Poisson's ratio: theory against experiment

magnetoplumbite-type SrFe12O19
- calculated, r2SCAN+U: 0.32
- expt.: 0.28 (ceramic, 296 K)

V2AlC MAX phase
- calculated, DFT-PBE: 0.193
- calculated, hybrid DFT (HSE06): 0.213
- calculated, PBE0: 0.204
- expt.: 0.2 (211 MAX phase)

KTaO3 (Pm-3m)
- calculated, hybrid DFT (HSE06): 0.234
- calculated, PBE0: 0.235
- calculated, DFT-PBE: 0.23
- expt.: 0.27

CaSO4·2H2O (C2/c)
- calculated, r2SCAN+rVV10: 0.33
- expt.: 0.337 (295 K, Voigt-Reuss-Hill average of measured elastic constants)

Pb (Fm-3m)
- calculated, DFT-PBE: 0.373
- calculated, DFT-PBEsol: 0.38
- calculated, DFT (LDA): 0.384
- expt.: 0.45 (approximate)
- expt.: 0.44 (cast)

B1 RbF
- calculated, hybrid DFT (HSE06): 0.279
- calculated, DFT-PBEsol: 0.286
- calculated, DFT (r2SCAN): 0.298
- expt.: 0.303 (rock salt, single crystal, 300 K, Hill average from single-crystal constants, ultrasonic pulse)
- expt.: 0.299 (rock salt, 295 K, Hill average of single-crystal constants, ultrasonic pulse)

body-centered cubic Rb
- calculated, DFT-PBEsol: 0.357
- calculated, DFT (LDA): 0.354
- calculated, DFT (r2SCAN): 0.332
- expt.: 0.29 (bcc)
- expt.: 0.3 (bcc)
- expt.: 0.292 (bcc)
- expt.: 0.352 (Voigt-Reuss-Hill average of measured elastic constants)

Te (P3121)
- calculated, DFT (r2SCAN): 0.218
- calculated, DFT-PBEsol: 0.235
- calculated, DFT-PBE: 0.263
- expt.: 0.33 (hexagonal)